compound; symmetry; case; experiment; method; remark; result
trigonal In2GaSb3; P3m1, no. 156; Cd on the In site (Cd_{In}) (site 1 of 2), substitution level 1/8; -; PBE; doubtful: the cell isn't fully relaxed; energy of substitution 0.40 eV
cubic NiTi2; Fm-3m, no. 225; -; -; PBEsol; -; a-axis length 5.769 angstrom
hexagonal CsCoCl3; P6_3/mmc, no. 194; -; a = 7.202, c = 6.032 Å (diffraction); PBE; -; "density 3.509 g/cm^3; mean distance to the closest neighbouring atom 2.692 angstrom; a-axis length 7.401 angstrom; unit cell dimension c 5.949 angstrom; average nearest-neighbor distance around Co (CN = 6) 2.438 angstrom"
antifluorite Li2Te; Fm-3m; (111) surface, 7.4 Å film; -; HSE06@PBE; -; ionisation energy 5.07 eV
rosiaite-type CaSb2O6; -; (11-20) face, 8.0 Å thick; -; r2SCAN+D4; doubtful: it includes the strain energy of another functional's geometry; surface energy per unit area 1.63 J/m2
rhombohedral TaW3; R-3m, no. 166; (0001) face, 5.6 Å thick; -; PET-OMAD-S (machine-learned potential); -; surface energy per unit area 3.56 J/m2
tetragonal InTe; I4/mcm, no. 140; Sb on the In site (Sb_{In}) (10-fold site), substitution level 1/16; -; PET-OMat-S (machine-learned potential); -; energy of substitution 1.63 eV
tetragonal ZnS; I-4m2, no. 119; P on the S site (P_{S}), 25% P-doped, under -1% (001) epitaxial strain; -; PBEsol; -; "a-axis length 3.751 angstrom; unit cell dimension c 5.469 angstrom; average of the 4 shortest interatomic distances from the doping site 2.299 angstrom; change in cell volume per atom 0.849 %"
monoclinic Ti2MoWC2N2; Pm, no. 6; -; -; MACE-MPA-0 (machine-learned potential); -; cell volume per atom 10.1 Å³ per atom
cubic Ge3As4; P-43m, no. 215; -; -; PET-OMAD-S (machine-learned potential); -; bulk elastic modulus 48 GPa
rhombohedral K3Zn2HgSb3; R32, no. 155; -; -; PBE; -; calculated bandgap 0.00 eV
YScInN3; -; thin (010)-oriented layer, ~7 Å thick, indexed on the ordered crystal's axes, outermost Y replaced by Bi; -; PBE; -; ionisation energy 3.69 eV
ZrHfSi2O8; Cmmm; -; -; r2SCAN; -; cell volume per atom 10.2 Å³ per atom
orthorhombic FeAlF5; Immm, no. 71; (100) face, 7.2 Å thick; -; vdW-DF-C09; -; highest spin magnetic moment among all atomic sites 3.670 Bohr magnetons
GaN; -; thin (10-10)-oriented layer, ~8 Å thick, outermost Ga replaced by Al; -; LDA; -; conduction band minimum below the vacuum level 3.88 eV
B2 MgLa; -; (110) face, 16.8 Å thick; -; PBE; -; "mean distance to the closest neighbouring atom 3.392 angstrom; film thickness (nucleus to nucleus) 13.88 angstrom; shortest interatomic distance 3.345 angstrom"
tetragonal HfWO4; I-4m2, no. 119; (100) face, 6.0 Å thick; -; PBE; -; surface energy per unit area 1.04 J/m2
monoclinic GaNbS2Se2; Pm, no. 6; 2D form, 2-layer slab; -; HSE06; doubtful; vacuum work function 5.55 eV
orthorhombic YAlO3; Pnma, no. 62; -; formation enthalpy = -1813.4 kJ/mol, or -3.7589 eV/atom (perovskite, 298 K); revPBE; doubtful: it includes the strain energy of another functional's geometry; formation energy -3.14 eV per atom
rhombohedral ordered RuGe0.25Si0.75; R3, no. 146; Co on the Ru site (Co_{Ru}) (next to 1 Ge, 6 Ru and 6 Si), substitution level 1/16; -; PBEsol; -; "a-axis length 6.634 angstrom; unit cell dimension c 8.230 angstrom; average of the 13 shortest interatomic distances from the doping site 2.662 angstrom; change in cell volume per atom -0.839 %"
orthorhombic RuIr3O8; Cmmm, no. 65; neutral O vacancy (V_{O}) (site 2 of 3), 24-atom supercell; -; PBE; -; electronic density of states near the Fermi level (within about 0.4 eV) 0.497 states/eV per atom
BeF2; P6222; Au substituting for Be, 1 in 9; -; PBE; doubtful: it includes the strain energy of another functional's geometry; energy of substitution 8.11 eV
MgHg2; -; thin (001)-oriented layer, ~14 Å thick, indexed on the ordered crystal's axes, outermost Hg replaced by Ag; -; vdW-DF-C09; -; vacuum work function 3.91 eV
BiRuO3; R3c; Pd substituting for Ru, 12.5% Pd; -; PW91; -; electronic density of states near the Fermi level (within about 0.4 eV) 0.608 states/eV per atom